Computed values

BaMoAsO6 (space group P312)
functional: PET-OMat-S (machine-learned potential)
remark: without LO-TO splitting
highest phonon wavenumber at q = 0 (without LO–TO splitting): 704 1/cm

MgSc$_{3}$Ir$_{2}$ (space group P4/mmm)
functional: HSE06 hybrid DFT
remark: without LO-TO splitting
highest phonon wavenumber at q = 0 (without LO–TO splitting): 340 1/cm

RbTlIn$_{2}$Cl$_{4}$ (space group P2/m), (010) plane strained biaxially by +1.2%
functional: DFT (PBEsol)
remark: without LO-TO splitting
highest phonon wavenumber at q = 0 (without LO–TO splitting): 150 1/cm

Ru$_{2}$Al$_{3}$ (space group I4/mmm)
functional: PET-MAD-S 1.6 (machine-learned potential)
remark: without LO-TO splitting
highest phonon wavenumber at q = 0 (without LO–TO splitting): 411 1/cm

RhRuAl2 (space group Fm-3m), on the lattice of RhCoAl2
functional: PET-OMAD-S (machine-learned potential)
remark: without LO-TO splitting
highest phonon wavenumber at q = 0 (without LO–TO splitting): 380 1/cm

MgIn$_{2}$GeO$_{6}$ (space group R3)
functional: DFT (PBEsol)
remark: without LO-TO splitting
highest phonon wavenumber at q = 0 (without LO–TO splitting): 640 1/cm

ScZr4Zn (space group Cmmm), on the lattice of ScZr4Mg
functional: DFT (PBEsol)
remark: without LO-TO splitting
highest phonon wavenumber at q = 0 (without LO–TO splitting): 199 1/cm

RbLiMg$_{3}$O$_{4}$ (space group Cm), using the RbLiCd$_{3}$O$_{4}$ cell parameters
functional: SevenNet-l3i5+D3(BJ) (machine-learned potential)
remark: without LO-TO splitting
highest phonon wavenumber at q = 0 (without LO–TO splitting): 511 1/cm

Cs2CdO2 (space group I4/mmm)
functional: MACE-MPA-0 (machine-learned potential)
remark: without LO-TO splitting
highest phonon wavenumber at q = 0 (without LO–TO splitting): 606 1/cm

ordered Hg$_{0.375}$Cd$_{0.625}$S$_{0.625}$Se$_{0.375}$ (space group P3m1), using the Hg$_{3}$Zn$_{5}$S$_{5}$Se$_{3}$ cell parameters
functional: r2SCAN meta-GGA
remark: without LO-TO splitting
highest phonon wavenumber at q = 0 (without LO–TO splitting): 353 1/cm

ordered In$_{0.25}$Ga$_{0.75}$Te$_{0.5}$Se$_{0.5}$ (space group R3m)
functional: r2SCAN+D4
remark: without LO-TO splitting
highest phonon wavenumber at q = 0 (without LO–TO splitting): 290 1/cm

ZrNi$_{6}$Al (space group P4/mmm), (110) plane strained biaxially by +3%
functional: EAM (force field)
remark: without LO-TO splitting
highest phonon wavenumber at q = 0 (without LO–TO splitting): 323 1/cm

carbon dioxide (space group R-3m)
functional: PBEsol+D3(BJ)
remark: without LO-TO splitting
highest phonon wavenumber at q = 0 (without LO–TO splitting): 2305 1/cm
lab value: CO2 (alpha-CO2 (cubic), Pa-3): highest zone-centre phonon = 2344 cm⁻¹ (film, 65 K, infrared transmission spectroscopy)

Pd$_{2}$B (space group Pnnm), (100) plane strained biaxially by -3.6%
functional: optB88-vdW
remark: without LO-TO splitting
highest phonon wavenumber at q = 0 (without LO–TO splitting): 591 1/cm

PbCdSnS$_{3}$ (space group P3m1)
functional: DFT (PBEsol)
remark: without LO-TO splitting
highest phonon wavenumber at q = 0 (without LO–TO splitting): 242 1/cm

SrCa2LaNi (space group P4/mmm), -1.5% biaxial strain in the (100) plane
functional: HSE06 hybrid DFT
remark: without LO-TO splitting
highest phonon wavenumber at q = 0 (without LO–TO splitting): 193 1/cm